First-principles data

Formula & Symmetry & System & Theory & Remark & Result & measured \\
\hline
PbS$_2$Zn & P3m1, no. 156 & - & r2SCAN & - & direction-averaged hole mass m$_h$ (harmonic mean) 0.604 m0 & - \\
Al$_4$As$_7$B$_3$ & Imm2, no. 44 & - & PBEsol & - & direction-averaged hole mass m$_h$ (harmonic mean) 0.210 m0; Hill shear modulus 57.57 GPa; VRH Young's modulus 142.7 GPa; Poisson's ratio (Voigt–Reuss–Hill average) 0.240; H$_V$ (empirical estimate) 8.693 GPa & - \\
LiP$_2$S$_6$V & P2/c, no. 13 & - & rev-vdW-DF2 & not the ground state & E$_f$ -0.71 eV atom⁻¹ & - \\
V5CrRu4 & P4/mmm & - & PBEsol & - & E$_f$ -0.24 eV atom⁻¹ & - \\
Cu$_2$NiSc$_2$ & I4/mmm, no. 139 & - & PBEsol & without LO-TO splitting & highest Γ-point phonon frequency 274 cm-1 & - \\
ordered Mg$_{0.5}$Zn$_{0.5}$SnP$_2$O$_8$ & C2/m, no. 12 & +3% (001) biaxial strain & DD-PBE0 & - & calculated electronic band gap 5.98 eV & - \\
Al$_3$Ca$_3$Ge$_2$NbO$_{14}$ & P321, no. 150 & - & MACE-MPA-0 (machine-learned potential) & - & Hill shear modulus 38.57 GPa; VRH Young's modulus 102.3 GPa; elastic stiffness c11 134.1 GPa; elastic stiffness c12 71.62 GPa; elastic stiffness c13 69.75 GPa; elastic stiffness c33 209.7 GPa & - \\
ordered TiSe$_{2.5}$S$_{0.5}$ & Pm, no. 6 & - & GAM & doubtful: it includes the strain energy of another functional's geometry & E$_f$ -0.46 eV atom⁻¹ & - \\
MoCd12 & Im-3 & - & MACE-MPA-0 (machine-learned potential) & - & aggregate compressional wave velocity V$_P$ 2.865 km s⁻¹; shear sound speed (polycrystalline) 1.217 km s⁻¹; θ$_D$ from elastic constants 145.4 K & - \\
CdHg3S4 & R3m & +0.8% uniaxial strain along [1-100] & r2SCAN & - & unit cell dimension a 4.212 Å; length of lattice vector c 40.92 Å; mass per unit volume 6.716 g cm⁻³; avg. NN distance r$_{NN}$ 2.564 Å; shortest bond length from Hg to its first coordination sphere 2.568 Å; maximum first-shell bond length around mercury 2.576 Å & - \\
C$_5$Si$_4$Sn$_3$ & P3m1, no. 156 & - & HSE06 & - & calculated electronic band gap 0.00 eV & - \\
nickel disulfide (NiS$_2$) & R-3m, no. 166 & - & optB88-vdW & - & atomic volume 17.6 A^3/atom & NiS2 (Pa-3): volume 15.24 Å³/atom (135 K, diffraction) \\
Fe$_2$MnPt & I-4m2, no. 119 & - & PBEsol & not the ground state & density of electronic states g(E) within roughly 0.2 eV on either side of the Fermi level 1.274 states/eV per atom; mean Fermi speed 3.060 10⁵ m/s; DOS spin polarization near E$_F$ 15.77 %; maximum spin magnetic moment on a single atom 1.820 Bohr magnetons; magnetocrystalline anisotropy energy (positive for an easy axis) -0.127 meV atom⁻¹; magnetocrystalline anisotropy energy per unit volume (positive values favor an easy axis) -1.762 MJ/m³ & - \\
Al$_5$CoNiTa & Pmm2, no. 25 & - & PBEsol & - & E$_f$ -0.34 eV atom⁻¹ & - \\
β-manganese pyrovanadate & C2/m, no. 12 & -0.8% (001) biaxial strain & MN15 & - & net magnetization 0.91 μB/atom & - \\
SbSc$_5$ & Cmmm, no. 65 & lattice parameters set to Ti$_5$Sb values & mBEEF & - & density of electronic states g(E) within roughly 0.2 eV on either side of the Fermi level 1.335 states/eV per atom & - \\
N$_4$Na$_2$TiW & I-4, no. 82 & - & r2SCAN+SOC & - & atomic volume 14.7 A^3/atom & - \\
ordered SbGaSe$_{1.5}$Te$_{1.5}$ & P2/m, no. 10 & shear strain of +1.8% between the [010] and [100] directions & rev-vdW-DF2 & - & density of electronic states g(E) within roughly 0.2 eV on either side of the Fermi level 0.357 states/eV per atom; strain energy 0.696 meV atom⁻¹; stress in shear 0.441 GPa & - \\
LaO$_4$W & Cmmm, no. 65 & - & HSE06 & - & θ$_D$ from elastic constants 377.8 K & - \\
As$_2$CdSn$_2$ & R-3m, no. 166 & - & r2SCAN & - & density of electronic states g(E) within roughly 0.2 eV on either side of the Fermi level 0.270 states/eV per atom & - \\
Gd$_2$InPd$_6$ & P-3m1, no. 164 & uniaxially strained by +1.5% along [0001] & HSE06 & - & net magnetization 1.61 μB/atom & - \\
Au$_2$U & Cmmm, no. 65 & - & HSE06 & - & density of electronic states g(E) within roughly 0.4 eV on either side of the Fermi level 0.440 states/eV per atom; maximum spin magnetic moment on a single atom 2.341 Bohr magnetons & Au2U (P6/mmm): ordered moment 1 μB (for U, 2 K, magnetometry and neutron diffraction) \\
C$_4$HfNZr$_7$ & R3m, no. 160 & - & PBEsol & - & density of electronic states g(E) within roughly 0.4 eV on either side of the Fermi level 0.386 states/eV per atom; Hill shear modulus 103.8 GPa; VRH Young's modulus 257.9 GPa; elastic stiffness c11 341.7 GPa; elastic stiffness c12 93.37 GPa; elastic stiffness c13 86.37 GPa & - \\
SrCaPt4Sb4 & P4mm & +4.5% biaxial strain in the (001) plane & OFR2 & - & half-trace of the in-plane stress tensor (compression negative) 3.253 GPa & - \\
HfO$_6$V$_3$ & R-3, no. 148 & (0001) biaxial strain, ε$_∥$ = -2.4%, ε$_⊥$ = 0 & HSE06 & doubtful: two programs disagree under PBEsol & strain energy 16.65 meV atom⁻¹ & - \\
CrFeSe$_6$Sr$_2$ & Fm-3m, no. 225 & - & PET-OMat-S (machine-learned potential) & - & Hill shear modulus 3.70 GPa; VRH Young's modulus 10.82 GPa; elastic stiffness c11 50.35 GPa; elastic stiffness c12 42.64 GPa; elastic stiffness c44 3.61 GPa; Poisson's ratio (Voigt–Reuss–Hill average) 0.460 & - \\
LaScAg2Cd2Sb4 & P3m1 & - & PBEsol & - & atomic volume 25.9 A^3/atom & - \\
BiSb$_2$Te$_4$ & R-3m, no. 166 & - & rev-vdW-DF2 & - & atomic volume 33.0 A^3/atom & - \\
gold(III) chloride (AuCl$_3$) & P2$_1$/c, no. 14 & - & evGW0@r2SCAN & - & calculated smallest valence-to-conduction band gap at the same k-point 3.405 eV & - \\
NiScSi$_2$Ti & C2/m, no. 12 & - & PBEsol & - & atomic volume 14.6 A^3/atom & - \\
Ag$_2$Al$_5$Cu$_2$Ni & Cm, no. 8 & - & LDA & - & density of electronic states g(E) within roughly 0.2 eV on either side of the Fermi level 0.241 states/eV per atom & - \\
Ag$_2$O$_4$SiZn & Pc, no. 7 & +1% (010) biaxial strain & r2SCAN & - & atomic volume 13.1 A^3/atom & unstrained Ag2O4SiZn (Pc): volume 12.98 Å³/atom (diffraction) \\